Benchmark for K3AuSe2 (R-3c)

Lattice constant c
- calculated, r²SCAN: 18.21 Å
- calculated, HSE06: 18.31 Å
- experiment: 18.09 Å (diffraction)

Lattice constant a
- calculated, r²SCAN: 8.922 Å
- calculated, HSE06: 8.986 Å
- experiment: 8.903 Å (diffraction)

Volume
- calculated, LDA: 31.93 Å³/atom
- calculated, HSE06: 35.59 Å³/atom
- calculated, r2SCAN+rVV10: 33.96 Å³/atom
- calculated, PBE: 36.12 Å³/atom
- calculated, PET-OMAD-S (machine-learned potential): 34.04 Å³/atom
- calculated, MS-B86bl: 37.65 Å³/atom
- calculated, MACE-MPA-0 (machine-learned potential): 35.98 Å³/atom
- calculated, r²SCAN: 34.88 Å³/atom
- calculated, PBEsol: 34.07 Å³/atom
- calculated, PBEsol+D3(BJ): 31.85 Å³/atom
- experiment: 34.49 Å³/atom (diffraction)